crystal & symmetry & system & functional & remark & result & experiment \\
\hline
CoSiV & Amm2 & -1.5% (001) biaxial strain & GGA-PBEsol & - & atomic volume 11.2 Å^3/atom & unstrained CoSiV (Pnma): volume 12.23 Å³/atom (293 K, diffraction) \\
CdS₂Te₂Zn₃ & Amm2 & Ima2-ordered & PBE+D3(BJ) & - & E − E(Cmm2 ordering) 3.511 meV/atom & - \\
Mo₃N₄W & P6̄m2 & ε_[11̄00] = +2%, uniaxial & DFT-LDA & - & lattice parameter a 2.864 angstrom; c-axis lattice parameter 11.24 angstrom; D_calc 11.11 g cm⁻³; mean nearest-neighbor separation 2.136 angstrom; shortest W–X distance (X in the first shell) 2.117 angstrom; maximum first-shell bond length around tungsten 2.133 angstrom & - \\
Au₂Sb₂Zn & I4/mmm & - & PET-MAD-S 1.6 (machine-learned potential) & without LO-TO splitting & top zone-centre optical mode 157 cm^-1 & - \\
Cr₂Li₂O₆Te & C2/m & - & r²SCAN & - & maximum local spin moment 3.650 μB & - \\
Al₄SSe₃ & P3m1 & +0.8% (0001) biaxial strain & PBEsol+D3(BJ) & - & elastic strain energy 1.108 meV/atom; average in-plane stress (σ_xx + σ_yy)/2 (tensile > 0) 0.940 GPa & - \\
WHf3O8 & Cmmm & - & GGA-PBE & doubtful & formation energy from the elements -2.91 eV/atom & - \\
B-ditantalum pentoxide & C2/c & +2.25% shear, axes [001] and [010] & HSE06@PBE & - & calculated band gap 5.00 eV & unstrained Ta2O5 (Amm2): band gap 4.0 eV (powder, diffuse reflectance) \\
AgBC & P6₃/mmc & - & DFT-LDA & - & N(E) within ~0.2 eV of E_F 0.146 states/eV per atom & - \\
B₂NP & R3m & - & GGA-PBEsol & - & minimum optical phonon frequency ω_min at the Γ point (imaginary modes negative) 289.6 cm^-1 & - \\
Hg2SeTe & P3m1 & - & GGA-PBE & without LO-TO splitting & top zone-centre optical mode 148 cm^-1 & - \\
GeO₆SnZn₂ & R3 & -0.8% (0001) biaxial strain & HSE06@PBE & - & calculated band gap 3.31 eV & - \\
Bi₂Sb₂SeTe₅ & Cm & ε_[010] = +4.5%, uniaxial & PBE+D3(BJ) & - & elastic strain energy 9.358 meV/atom; uniaxial stress (tension positive) 2.067 GPa & - \\
MoN₂Zr & P3̄m1 & +2% (112̄0) biaxial strain & r²SCAN+rVV10 & - & N(E) within ~0.2 eV of E_F 0.297 states/eV per atom & - \\
cobalt metal (Co) & Fm3̄m & - & GGA-PBE & - & bulk modulus B_0 211 GPa & bulk modulus 182 GPa (300 K) \\
Pb8SSe4Te3 & P3m1 & - & PW91 & doubtful: it includes the strain energy of another functional's geometry & formation energy from the elements -0.40 eV/atom & - \\